Q: What does r²SCAN give for Ni₂TaZr₃ (space group Fmm2, No. 42)?
A: The ωp is 3.04 eV, the vF,rms is 2.76 ×10⁵ m/s, the ρ·λ is 15.8 ×10⁻¹⁶ Ω m², the minimum unscreened plasma frequency is 2.79 eV, the highest plasma frequency ωp in any direction is 3.25 eV and the product of resistivity and electron mean free path along the most favourable axis is 13.8 ×10⁻¹⁶ Ω m².

Q: What does r2SCAN+rVV10 give for AuSn3Sb2 (space group Immm)?
A: The ωp is 7.61 eV, the vF,rms is 11.0 ×10⁵ m/s, the ρ·λ is 9.91 ×10⁻¹⁶ Ω m², the minimum unscreened plasma frequency is 7.30 eV, the highest plasma frequency ωp in any direction is 8.14 eV and the product of resistivity and electron mean free path along the most favourable axis is 8.64 ×10⁻¹⁶ Ω m².

Q: What does r²SCAN give for SnAl₃In₂Sr₅ (space group P6̄m2, No. 187)?
A: The ωp is 2.37 eV, the vF,rms is 4.01 ×10⁵ m/s, the ρ·λ is 37.3 ×10⁻¹⁶ Ω m², the minimum unscreened plasma frequency is 2.31 eV, the highest plasma frequency ωp in any direction is 2.40 eV and the product of resistivity and electron mean free path along the most favourable axis is 34.5 ×10⁻¹⁶ Ω m².

Q: What does r²SCAN give for Rh₃ZrGe₂ (space group P6₃/mmc, No. 194)?
A: The ωp is 3.72 eV, the vF,rms is 5.29 ×10⁵ m/s, the ρ·λ is 19.9 ×10⁻¹⁶ Ω m², the minimum unscreened plasma frequency is 2.15 eV, the highest plasma frequency ωp in any direction is 4.29 eV and the product of resistivity and electron mean free path along the most favourable axis is 15.3 ×10⁻¹⁶ Ω m².

Task: estimate the r²SCAN result for GaZr₂P (space group Cmcm, No. 63).
Answer: ωp 3.42 eV, vF,rms 4.71 ×10⁵ m/s, ρ·λ 21.7 ×10⁻¹⁶ Ω m², minimum unscreened plasma frequency 3.07 eV, highest plasma frequency ωp in any direction 3.92 eV and product of resistivity and electron mean free path along the most favourable axis 16.7 ×10⁻¹⁶ Ω m²

Q: What does r²SCAN give for GaNi₆Y₁₂ (space group Im3̄, No. 204)?
A: The ωp is 1.56 eV, the vF,rms is 1.56 ×10⁵ m/s, the ρ·λ is 34.8 ×10⁻¹⁶ Ω m² and the current spin polarization is -11 %.

Q: What does r²SCAN give for A15 V3Sb (space group Pm-3n)?
A: The ωp is 1.87 eV, the vF,rms is 2.11 ×10⁵ m/s and the ρ·λ is 31.4 ×10⁻¹⁶ Ω m².

Q: What does r²SCAN give for TaAmO₂N (space group Ama2, No. 40)?
A: The ωp is 0.58 eV, the vF,rms is 1.36 ×10⁵ m/s, the ρ·λ is 250 ×10⁻¹⁶ Ω m², the minimum unscreened plasma frequency is 0.49 eV, the highest plasma frequency ωp in any direction is 0.63 eV and the product of resistivity and electron mean free path along the most favourable axis is 198 ×10⁻¹⁶ Ω m².

Task: estimate the r2SCAN+rVV10 result for Bi₃Pd₄CaSr₂ (space group P4̄m2, No. 115).
Answer: ωp 3.20 eV, vF,rms 4.71 ×10⁵ m/s, ρ·λ 23.2 ×10⁻¹⁶ Ω m², minimum unscreened plasma frequency 2.45 eV, highest plasma frequency ωp in any direction 3.52 eV and product of resistivity and electron mean free path along the most favourable axis 18.7 ×10⁻¹⁶ Ω m²

Q: What does r²SCAN give for CrVB₂ (space group Amm2, No. 38)?
A: The ωp is 4.97 eV, the vF,rms is 3.74 ×10⁵ m/s, the ρ·λ is 8.27 ×10⁻¹⁶ Ω m², the minimum unscreened plasma frequency is 4.24 eV, the highest plasma frequency ωp in any direction is 5.34 eV and the product of resistivity and electron mean free path along the most favourable axis is 7.24 ×10⁻¹⁶ Ω m².

Q: What does r²SCAN give for Mo₂TiScC₃ (space group Cm, No. 8)?
A: The ωp is 3.44 eV, the vF,rms is 3.90 ×10⁵ m/s, the ρ·λ is 17.2 ×10⁻¹⁶ Ω m², the minimum unscreened plasma frequency is 3.20 eV, the highest plasma frequency ωp in any direction is 3.56 eV and the product of resistivity and electron mean free path along the most favourable axis is 16.5 ×10⁻¹⁶ Ω m².

Q: What does r²SCAN give for CuPt₂La₂ (space group Immm, No. 71)?
A: The ωp is 3.81 eV, the vF,rms is 4.10 ×10⁵ m/s, the ρ·λ is 15.2 ×10⁻¹⁶ Ω m², the minimum unscreened plasma frequency is 3.33 eV, the highest plasma frequency ωp in any direction is 4.52 eV and the product of resistivity and electron mean free path along the most favourable axis is 10.8 ×10⁻¹⁶ Ω m².

Task: estimate the r²SCAN result for InTlRh₂Li₄ (space group P4̄m2, No. 115).
Answer: ωp 5.86 eV, vF,rms 7.73 ×10⁵ m/s, ρ·λ 11.4 ×10⁻¹⁶ Ω m², minimum unscreened plasma frequency 5.79 eV, highest plasma frequency ωp in any direction 5.89 eV and product of resistivity and electron mean free path along the most favourable axis 11.2 ×10⁻¹⁶ Ω m²

Q: What does r2SCAN+rVV10 give for AgTe (space group C2/m, No. 12)?
A: The ωp is 3.95 eV, the vF,rms is 6.96 ×10⁵ m/s, the ρ·λ is 23.2 ×10⁻¹⁶ Ω m², the minimum unscreened plasma frequency is 3.29 eV, the highest plasma frequency ωp in any direction is 4.61 eV and the product of resistivity and electron mean free path along the most favourable axis is 19.6 ×10⁻¹⁶ Ω m².

Task: estimate the r²SCAN result for MAB phase AlMn₂B₂.
Answer: ωp 3.74 eV, vF,rms 3.78 ×10⁵ m/s, ρ·λ 14.0 ×10⁻¹⁶ Ω m², minimum unscreened plasma frequency 3.48 eV, highest plasma frequency ωp in any direction 3.95 eV and product of resistivity and electron mean free path along the most favourable axis 13.0 ×10⁻¹⁶ Ω m²

Task: estimate the r²SCAN result for Ga₃Zn₄AgSr₂ (space group P4̄m2, No. 115).
Answer: ωp 4.98 eV, vF,rms 6.75 ×10⁵ m/s, ρ·λ 14.9 ×10⁻¹⁶ Ω m², minimum unscreened plasma frequency 4.25 eV, highest plasma frequency ωp in any direction 5.31 eV and product of resistivity and electron mean free path along the most favourable axis 13.1 ×10⁻¹⁶ Ω m²

Task: estimate the r²SCAN result for ZnNi₂Fe (space group Cmmm, No. 65).
Answer: ωp 6.05 eV, vF,rms 6.00 ×10⁵ m/s, ρ·λ 9.96 ×10⁻¹⁶ Ω m², minimum unscreened plasma frequency 5.71 eV, highest plasma frequency ωp in any direction 6.58 eV and product of resistivity and electron mean free path along the most favourable axis 8.32 ×10⁻¹⁶ Ω m²

Task: estimate the r2SCAN+rVV10 result for 1T-TaSe₂ (space group P3̄m1, No. 164).
Answer: ωp 4.46 eV, vF,rms 5.65 ×10⁵ m/s, ρ·λ 14.7 ×10⁻¹⁶ Ω m², minimum unscreened plasma frequency 2.32 eV, highest plasma frequency ωp in any direction 5.21 eV and product of resistivity and electron mean free path along the most favourable axis 11.2 ×10⁻¹⁶ Ω m²
Experimentally, TaSe2 (P63/mmc) has a plasma energy of 0.746 eV (single crystal, along c, polarised reflectivity).

Q: What does r²SCAN give for Au₁₁Ba (space group I4₁/amd, No. 141)?
A: The ωp is 4.36 eV, the vF,rms is 7.32 ×10⁵ m/s, the ρ·λ is 20.0 ×10⁻¹⁶ Ω m², the minimum unscreened plasma frequency is 3.94 eV, the highest plasma frequency ωp in any direction is 5.11 eV and the product of resistivity and electron mean free path along the most favourable axis is 15.1 ×10⁻¹⁶ Ω m².

Q: What does r²SCAN give for Mo₂VB₄ (space group Immm, No. 71)?
A: The ωp is 4.92 eV, the vF,rms is 5.01 ×10⁵ m/s, the ρ·λ is 11.0 ×10⁻¹⁶ Ω m², the minimum unscreened plasma frequency is 4.62 eV, the highest plasma frequency ωp in any direction is 5.24 eV and the product of resistivity and electron mean free path along the most favourable axis is 10.3 ×10⁻¹⁶ Ω m².

Task: estimate the r²SCAN result for Al₄AuAg₃Ca₂ (space group P4̄m2, No. 115).
Answer: ωp 5.65 eV, vF,rms 7.86 ×10⁵ m/s, ρ·λ 12.6 ×10⁻¹⁶ Ω m², minimum unscreened plasma frequency 4.47 eV, highest plasma frequency ωp in any direction 6.15 eV and product of resistivity and electron mean free path along the most favourable axis 10.3 ×10⁻¹⁶ Ω m²

Q: What does r²SCAN give for Sn₆AuPt (space group C2/m, No. 12)?
A: The ωp is 3.42 eV, the vF,rms is 4.98 ×10⁵ m/s, the ρ·λ is 22.9 ×10⁻¹⁶ Ω m², the minimum unscreened plasma frequency is 3.08 eV, the highest plasma frequency ωp in any direction is 3.74 eV and the product of resistivity and electron mean free path along the most favourable axis is 19.9 ×10⁻¹⁶ Ω m².

Q: What does r²SCAN give for CuSr₂AsN (space group P2₁/m, No. 11)?
A: The ωp is 1.82 eV, the vF,rms is 2.60 ×10⁵ m/s, the ρ·λ is 40.5 ×10⁻¹⁶ Ω m², the minimum unscreened plasma frequency is 0.52 eV, the highest plasma frequency ωp in any direction is 2.90 eV and the product of resistivity and electron mean free path along the most favourable axis is 16.2 ×10⁻¹⁶ Ω m².

Q: What does r²SCAN give for EuRuGe (space group P4/nmm)?
A: The ωp is 1.94 eV, the vF,rms is 2.30 ×10⁵ m/s, the ρ·λ is 32.7 ×10⁻¹⁶ Ω m², the minimum unscreened plasma frequency is 1.70 eV, the highest plasma frequency ωp in any direction is 2.04 eV and the product of resistivity and electron mean free path along the most favourable axis is 29.5 ×10⁻¹⁶ Ω m².